DFT results

DFT (PBE) run on Co3Pd (C2/m), no spin finished: density of states within about 0.2 eV of the Fermi level = 2.446 states/eV per atom, mean Fermi velocity = 1.978 10⁵ m/s
DFT (PBE) run on Pd5SiSn (R3m) finished: energy of formation = -0.37 eV/atom
DFT (PBE) run on ordered Sr₀.₅Ca₀.₅F₂ (R3̄m) finished: volume = 15.4 Å³/atom
LAK run on 2H-SiC, -1.5% (0001) biaxial strain finished: volume = 10.1 Å³/atom; vs experiment: unstrained SiC (P63mc): volume 10.34 Å³/atom (diffraction)
PET-MAD-S 1.6 (machine-learned potential) run on indium aluminum antimonide (In₂AlSb₃) (I4̄m2) finished: volume = 33.0 Å³/atom
r²SCAN+rVV10 run on Hf₂CS₂ (I4/mmm) finished: energy of formation = -1.06 eV/atom
DFT (PBE) run on intermetallic Fe₆Co₆PtNi (P4mm), (100) plane strained biaxially by +1%, remaining dimensions unchanged finished: density of states within about 0.4 eV of the Fermi level = 0.852 states/eV per atom, spin polarisation near the Fermi level = -60.24 %, largest spin moment on one atom = 2.832 μB, energy relative to the unstrained cell = 3.102 meV/atom, mean in-plane stress, positive in tension = 3.998 GPa
PBE0 run on ordered LaTa₀.₅Nb₀.₅O₄ (P2), uniaxial [001] strain of +1% finished: theoretical smallest direct gap = 6.041 eV
DFT (PBEsol) run on Li3Ge (Fm-3m) finished: bulk modulus = 34 GPa
PET-OMAD-S (machine-learned potential) run on ordered Sn₀.₁₂₅Si₀.₈₇₅C (Pm), -1.5% (001) biaxial strain finished: volume = 10.7 Å³/atom
RPBE run on bismuth thallium selenide (BiTlSe₂) (R3̄m) finished: theoretical band gap = 0.55 eV
HSE06@PBE run on ZrSe2, sheet finished: theoretical smallest direct gap = 2.140 eV
DFT (PBE) run on ScSr2TaO6 (Pmm2), +1% uniaxial strain along [100] finished: energy relative to the unstrained cell = 1.141 meV/atom, uniaxial stress, positive in tension = 2.788 GPa
rev-vdW-DF2 run on ordered MoS₀.₅Se₁.₅ (P3m1), +1% (0001) biaxial strain finished: lattice constant a = 3.300 Å, lattice constant c = 12.78 Å, density = 6.347 g/cm³, mean distance to the nearest neighbour = 2.505 Å, shortest distance from Mo to its first shell of neighbours = 2.432 Å, longest distance from Mo to its first shell of neighbours = 2.548 Å
DFT (PBEsol) run on sodium lutetium hafnium oxide (NaLuHf₂O₆) (Pmm2) finished: theoretical smallest direct gap = 3.531 eV
MACE-MPA-0 (machine-learned potential) run on KZn4AsO3 (P-6m2) finished: bulk modulus = 60 GPa
r2SCAN meta-GGA run on Rb₂TeI₆ (Fm3̄m) finished: theoretical band gap = 1.52 eV; vs experiment: Rb2TeI6 (P4/mnc): optical gap 1.43 eV (optical)
DFT (PBEsol) run on ordered In₀.₅Ga₁.₅O₃ (Pc) finished: volume = 10.1 Å³/atom
DFT (PBE) run on Sc2MoN2O2 (P-6m2), at 2.5 GPa finished: net moment = 0.09 μB/atom
MACE-MPA-0 (machine-learned potential) run on Pt2PdNiSi4 (Pm) finished: bulk modulus = 171 GPa
DFT (PBE) run on Li2TaNbO6 (R3) finished: theoretical band gap = 3.56 eV
PBE+D3 run on ordered HgSe₀.₂₅Te₀.₅S₀.₂₅ (Aem2) finished: energy of formation = -0.13 eV/atom
DFT (PBEsol) run on W3Mo4 (R3m), +1.5% uniaxial strain along [0001] finished: theoretical band gap = 0.00 eV
DFT (PBE) run on tetragonal perovskite BaTiO₃, -0.75% (100) biaxial strain finished: volume = 13.2 Å³/atom; vs experiment: unstrained BaTiO3 (P4mm): volume 12.85 Å³/atom (diffraction)
DFT (PBEsol) run on ordered InGa₀.₅Al₀.₅O₃ (Cm), +1.5% (001) biaxial strain finished: mean electron mass = 0.21 m_e
DFT (PBEsol) run on magnesium telluride (MgTe₃) (P4̄2₁m), -2% (001) biaxial strain (remark: without LO-TO splitting) finished: top optical phonon = 254 cm-1
DFT (PBEsol) run on intermetallic LiCuAl₂ (P3̄m1) (remark: without LO-TO splitting) finished: top optical phonon = 423 cm-1
PBE+U run on NaVTiO4 (Pnma) finished: largest spin moment on one atom = 1.870 μB
PET-OMAD-S (machine-learned potential) run on magnesium hafnium antimonide (MgHfSb₂) (R3̄m) finished: lowest optical phonon at the zone centre (negative if imaginary) = 99.81 cm⁻¹
vdW-DF-C09 run on intermetallic Nb₆PtAl (P4̄m2) finished: density of states within about 0.4 eV of the Fermi level = 0.998 states/eV per atom
MACE-MPA-0 (machine-learned potential) run on Sr2HfTiO6 (Pmm2) finished: lowest optical phonon at the zone centre (negative if imaginary) = -160.0 cm⁻¹
DFT (PBE) run on orthorhombic LaYO₃ (Pnma) (remark: doubtful) finished: hole mass (harmonic mean over directions) = 1.783 m_e